GGA-PBEsol run on cadmium gallium bismuth selenide (CdGa4Bi4Se) in R3m, at 6 gigapascals finished: cell volume per atom = 27.9 Å3/atom
PET-OMat-S (machine-learned potential) run on ordered Si0.5Sn0.5 in Cm, -0.5% (001) biaxial strain finished: cell volume per atom = 30.2 Å3/atom
GGA-PBEsol run on ScBN2 in C2/m, +2% uniaxial strain along [100] finished: cell volume per atom = 9.1 Å3/atom
r²SCAN run on intermetallic TaPt2Pd in Pmmn, -1.6% (001) biaxial strain finished: near-Fermi-level density of states (DOS, window half-width ≈ 0.2 eV) = 0.382 states/eV per atom, E(ε) − E(0) = 11.72 meV per atom, ⟨σ_∥⟩ (tension positive) = -7.762 GPa
rVV10 run on sulphur in I4/mmm, at 1 gigapascals finished: cell volume per atom = 22.1 Å3/atom [experiment: S (Fddd) at ambient pressure: volume 25.52 Å³/atom (diffraction)]
GGA-PBEsol run on intermetallic Hf5Os4Co in P4/mmm, +3% (001) biaxial strain finished: lattice strain perpendicular to the (001) planes = -1.727 %
GGA-PBEsol run on intermetallic NaBeBi in P4/nmm (remark: doubtful: two programs disagree under PBEsol) finished: CBM effective mass = 0.34 m0
WC run on strontium gold aluminum germanide (Sr2Au3AlGe4) in P-4m2 finished: near-Fermi-level density of states (DOS, window half-width ≈ 0.2 eV) = 0.307 states/eV per atom
MACE-MPA-0 (machine-learned potential) run on BaSr2O3 in C2/m finished: B_0 = 78 GPa
AM05 run on copper(I) tetrabromoaluminate in I-4 finished: G_Hill = 6.15 GPa, Hill-averaged Young's modulus = 14.74 GPa, stiffness matrix element C11 = 13.65 GPa, stiffness matrix element C12 = 1.25 GPa, stiffness matrix element C13 = 8.00 GPa
r²SCAN+rVV10 run on Mo3NbSSe7 in P3m1, -0.8% (0001) biaxial strain finished: lattice strain perpendicular to the (0001) planes = 0.347 %
SevenNet-l3i5 (machine-learned potential) run on intermetallic Ir8Ni in I4/mmm, +2% (110) biaxial strain finished: cell volume per atom = 14.4 Å3/atom
r²SCAN run on cobalt hafnium fluoride (CoHfF6) in R-3 (remark: doubtful: the cell isn't fully relaxed) finished: net spin moment = 0.38 Bohr magnetons per atom
GGA-PBEsol run on intermetallic SrAuZn2Ga in I4mm finished: formation enthalpy = -0.44 eV/atom
GGA-PBEsol run on Sn3SeTe2 in P-3m1 finished: lowest ω_opt(Γ) (< 0 if imaginary) = 27.81 cm-1
r²SCAN+D3(BJ) run on C6H18N8O6S2 in P-1, -3.6% (001) biaxial strain finished: CBM effective mass = 2.31 m0